Calculations on Li₂TaAsO₆ (No. 148) with DFT (LDA) (remark: doubtful: it includes the strain energy of another functional's geometry) yield a formation energy of -2.46 eV per atom.
Calculations on TaSi₃C₄ (No. 156) with DFT-PBEsol yield a formation energy of -0.05 eV per atom.
Calculations on InAlPSb (No. 156) with DFT-PBEsol yield a formation energy of -0.18 eV per atom.
Calculations on Mg₃Si (magnesium silicide) (No. 176) with DFT-PBE (remark: doubtful: it includes the strain energy of another functional's geometry) yield a formation energy of 0.13 eV per atom.
Calculations on an ultrathin sheet of Nb₃WS₄Se₄ with PET-OMAD-S (machine-learned potential) yield a formation energy of -0.93 eV per atom.
Calculations on Zn4CoGaO7 (P63/mmc) with PBE+U yield a formation energy of -1.73 eV per atom.
Calculations on La₂Co₂I (lanthanum cobalt iodide) (No. 187) with LAK (remark: doubtful: it includes the strain energy of another functional's geometry) yield a formation energy of -0.41 eV per atom.
With DFT-PBEsol, we obtain for HfSnS₄ (hafnium tin sulfide) (No. 7) a formation energy of -0.92 eV per atom.
Calculations on Ta₂Nb₂AsP₃ (No. 5) with PET-MAD-S 1.6 (machine-learned potential) yield a formation energy of -0.97 eV per atom.
With PET-OMat-S (machine-learned potential), we obtain for CoPt₂Si₆ (cobalt platinum silicide) (No. 139) a formation energy of -0.44 eV per atom.
With DFT (LDA), we obtain for Cs2PbClF6 (Fm-3m) a formation energy of -2.17 eV per atom.
With PET-OMAD-S (machine-learned potential), we obtain for Cs2Ca2Cl5Br (Cmmm) a formation energy of -2.30 eV per atom.
Calculations on CdZn3Se4 (Amm2) with TPSS (remark: doubtful: it includes the strain energy of another functional's geometry) yield a formation energy of -0.60 eV per atom.
Calculations on Co₂Pd₃Ni₃Ge₈ (cobalt palladium nickel germanide) (No. 6) with DFT-PBEsol (remark: doubtful: it includes the strain energy of another functional's geometry) yield a formation energy of -0.32 eV per atom.
With DFT-r2SCAN, we obtain for NbMo₃Te₈ (niobium molybdenum telluride) (No. 187) (remark: doubtful: it includes the strain energy of another functional's geometry) a formation energy of -0.34 eV per atom.
Experiment gives CoPt (P4/mmm) a formation enthalpy of -0.13 eV/atom (thermochemical compilation). With DFT-PBEsol, we obtain for the Co-Pt compound CoPt (No. 221) a formation energy of 0.12 eV per atom.
With DFT-PBEsol, we obtain for La₂YScO₆ (lanthanum yttrium scandium oxide) (No. 156) (remark: doubtful) a formation energy of -3.47 eV per atom.
Experiment gives LiNbO3 (R3c) a formation enthalpy of -1338 kJ/mol. Calculations on LiNbO3 (C2/m) with DFT-PBE (remark: doubtful: it includes the strain energy of another functional's geometry) yield a formation energy of -2.50 eV per atom.
Calculations on lithium hexafluoroarsenate (No. 148) with DFT-PBE (remark: doubtful: it includes the strain energy of another functional's geometry) yield a formation energy of -2.30 eV per atom.
Calculations on ε-Au₃In with PBE+D3 (remark: doubtful: it includes the strain energy of another functional's geometry) yield a formation energy of -0.13 eV per atom.
With vdW-DF-cx, we obtain for ordered Mo₀.₅W₀.₅Se₂ (No. 187) (remark: doubtful: it includes the strain energy of another functional's geometry) a formation energy of -0.63 eV per atom.
Calculations on WNbSi₂ (tungsten niobium silicide) (No. 26) with DFT-PBE yield a formation energy of -0.27 eV per atom.
Calculations on Mn₂Ag₄GaSi (manganese silver gallium silicide) (No. 166) with WC (remark: doubtful: it includes the strain energy of another functional's geometry) yield a formation energy of 0.17 eV per atom.
When ZnS (sphalerite, F-43m) is measured, the formation enthalpy is -206 kJ/mol, or -1.068 eV/atom (298 K). Calculations on 18R-zinc sulfide with DFT (LDA) yield a formation energy of -0.82 eV per atom.
Calculations on chalcopyrite lithium indium diselenide with revPBE yield a formation energy of -0.86 eV per atom.
Calculations on the V-Mn-Fe compound V₂MnFe (No. 123) with DFT-PBEsol yield a formation energy of -0.24 eV per atom.
Calculations on lead metastannate (No. 99) with revPBE (remark: doubtful: it includes the strain energy of another functional's geometry) yield a formation energy of -1.15 eV per atom.
Calculations on layered perovskite LiLaNb₂O₇ (No. 119) with DFT-PBEsol yield a formation energy of -2.88 eV per atom.
Calculations on Ge₂SbGaTe₅ (No. 156) with PET-OMat-S (machine-learned potential) (remark: doubtful: it includes the strain energy of another functional's geometry) yield a formation energy of -0.12 eV per atom.
Calculations on GaAlO₃ (gallium aluminum oxide) (No. 161) with LAK yield a formation energy of -2.75 eV per atom.
Calculations on CaLaC₁₂ (calcium lanthanum carbide) (No. 123) with optB88-vdW (remark: doubtful: it includes the strain energy of another functional's geometry) yield a formation energy of 1.53 eV per atom.
With BLYP, we obtain for VNbO2Se2 (Cmmm) (remark: doubtful: it includes the strain energy of another functional's geometry) a formation energy of -1.44 eV per atom.